First-principles data

Experimentally, InCl (P213) has a volume of 29.56 Å³/atom (diffraction). With LDA, we obtain for InCl (indium monochloride) (Cmcm) a V/N of 26.2 Å³ per atom.